AlB2N3 (space group I-4m2), biaxially strained by +1% in the (001) plane by SOGGA => calculated band gap Eg 2.94 eV
In4AsN3 (space group Pm-3m) by HISS => calculated band gap Eg 0.00 eV
RbAlPH (space group P63mc), biaxially strained by +3% in the (0001) plane by B3LYP+SOC => calculated band gap Eg 3.46 eV
ordered Cd0.25Hg0.75O (space group Pm), (010) plane strained biaxially by +2%, remaining dimensions unchanged by HSEsol+SOC => calculated band gap Eg 1.31 eV
Y2CoRu3P4 (yttrium cobalt ruthenium phosphide) (space group C222) by DFT-HSE06 => calculated band gap Eg 0.00 eV
Na2H4O2BrI (space group Pmm2) by r2SCAN+D3(BJ)-ATM => calculated band gap Eg 4.31 eV
Rb3CuI2 (rubidium copper iodide) (space group Immm) by DD-RSH-CAM => calculated band gap Eg 3.67 eV
ordered Mg2LaAl0.5In0.5O (space group I4/mmm) by HISS => calculated band gap Eg 0.00 eV
rhombohedral barium bismuthate (space group R-3), shear strain of +3.38% between the [1-100] and [0001] directions by DFT-HSE06 (remark: doubtful: the cells may differ in a second way, such as a distortion that only some of them made, so their differences needn't come from the stated change) => calculated band gap Eg 0.95 eV
KCaAs (potassium calcium arsenide) (space group P4/nmm) by DSH => calculated band gap Eg 2.59 eV
ZnPbF6 (zinc lead fluoride) (space group R-3), uniaxial strain ε = +2% along [1-100] by DFT-r2SCAN => calculated band gap Eg 2.53 eV
BiSbSTeSe (space group Cm) by vdW-DF => calculated band gap Eg 0.43 eV
CsAg2Cl2I (space group P21/m) by DFT-HSE06 => calculated band gap Eg 3.54 eV
SrNi2Al intermetallic (space group R-3m) by SCAN+rVV10 => calculated band gap Eg 0.00 eV
B8 magnesium telluride, biaxially strained by +1.5% in the (11-20) plane by DFT-HSE06 => calculated band gap Eg 1.46 eV; vs expt.: unstrained MgTe (F-43m): band gap = 3.67 eV (2 K)
α-silver gallium oxide, pressure: 2.5 GPa by PBEsol+D3(BJ) => calculated band gap Eg 0.65 eV; vs expt.: AgGaO2 (3-layer polytype, R-3m) at ambient pressure: band gap = 2.5 eV (powder, diffuse reflectance)